Calculated properties

[DFT (r2SCAN)] (110) Sn2MgO5 surface [Cmcm]: surface energy σ = 0.90 J m⁻²
[r2SCAN+rVV10] Rb2Sr2Nb3O10 [I4/mmm], (001) surface: WF = 1.66 eV
[DFT (r2SCAN)] LiHfPd2 [I4/mmm]: shear modulus μ = 33 GPa, Young's modulus E = 93 GPa
[an estimate of Ce³⁺'s light (PBEsol ΔSCF and a learned potential's force constants, scaled to measurement)] La5CaSi12ON21 [P1], site: La1: estimated Ce³⁺ 5d→4f emission energy = 2.37 eV